formula	symmetry	system	functional	remark	result	experiment
CuZrF6 (copper(II) hexafluorozirconate)	No. 148	-	HSE06+D3(BJ)	-	max. atomic spin moment ms 0.884 μ_B	-
NpCuS2	P21/c	-	LDA+SOC	-	max. atomic spin moment ms 3.271 μ_B; highest atom-resolved orbital moment mL in absolute value 2.852 μ_B	-
Rb2UBr6	Fm-3m	+4.5% biaxial strain in the (001) plane, other dimensions held	v2-sregTM	-	max. atomic spin moment ms 2.110 μ_B	-
Ca6Fe2O	No. 225	-	hybrid DFT (HSE06)	-	max. atomic spin moment ms 3.216 μ_B	-
MnO8Rh2W	No. 65	-	hybrid DFT (HSE06)	-	max. atomic spin moment ms 3.080 μ_B	-
HoLiO2	No. 166	-	DFT (r2SCAN)	-	max. atomic spin moment ms 3.899 μ_B	-
C18H19Cl2FeN6O3S2	No. 9	-	DFT (LDA)	-	max. atomic spin moment ms 3.905 μ_B	-
O	P42/mnm	at 2 GPa	SOGGA	-	max. atomic spin moment ms 0.805 μ_B; median optical excitation energy 14.11 eV	-
C3In3Ti	No. 194	at the lattice parameters of ScIn3C3	HISS	-	max. atomic spin moment ms 0.832 μ_B	-
Al3Cd2CrO8	No. 166	-	PBEsol+U	-	max. atomic spin moment ms 2.961 μ_B	-
Cl12ReTe2	No. 2	+2.4% [001] uniaxial strain, lateral dimensions fixed	B1WC	-	max. atomic spin moment ms 2.409 μ_B	-
AgCu2F8Sc	No. 82	under biaxial strain of +3.6% in the (001) plane	r²SCAN+D3(BJ)-ATM	-	max. atomic spin moment ms 0.769 μ_B; strain energy 15.34 meV per atom; average in-plane stress (tensile positive) 5.557 GPa	-
BaLaFeSnO6	Pc	on the lattice of SrLaFeSnO6	CAM-B3LYP	-	max. atomic spin moment ms 4.165 μ_B	-
NaFeO3	R-3	-	DFT (r2SCAN)	-	max. atomic spin moment ms 2.490 μ_B	-
UPd2Si2	I4/mmm	+2.4% biaxial strain in the (001) plane	DFT (PBEsol)	doubtful: the result may have an error that comes from the set-up or the analysis	max. atomic spin moment ms 1.922 μ_B	unstrained UPd2Si2 (I4/mmm): ordered moment = 2.3 μB (for U)
K2NiO4Pb	No. 10	alternating spin-up and spin-down (001) planes	hybrid DFT (HSE06)	-	max. atomic spin moment ms 1.750 μ_B	-
CoTe2Zn	No. 115	-	TASK	-	max. atomic spin moment ms 2.273 μ_B	-
cubic perovskite strontium ferrate(IV)	-	parallel spins	hybrid DFT (HSE06)	-	max. atomic spin moment ms 3.654 μ_B	SrFeO3 (cubic perovskite, Pm-3m): ordered moment = 2.7 μB (for Fe, 77 K, stoichiometric, helical order)
B2Ba2MnO6	No. 12	alternating spin-up and spin-down (001) planes	LDA+U	-	max. atomic spin moment ms 4.609 μ_B	-
Mn2O3	R-3	-2% biaxial strain in the (0001) plane	hybrid DFT (HSE06)	-	max. atomic spin moment ms 4.671 μ_B	unstrained Mn2O3 (Pbca): ordered moment = 4.2 μB (for Mn, 2 K, neutron powder diffraction)
F6MgMn	No. 149	-	PBEsol+SOC	-	max. atomic spin moment ms 2.678 μ_B; highest atom-resolved orbital moment mL in absolute value 0.024 μ_B	-
CaO6V3	No. 160	-	PBE+U	-	max. atomic spin moment ms 1.710 μ_B	-
MoSe6Ti3	No. 148	-	hybrid DFT (HSE06)	doubtful	max. atomic spin moment ms 2.015 μ_B	-
AlCu2O4V	No. 164	-	hybrid DFT (HSE06)	-	max. atomic spin moment ms 1.823 μ_B	-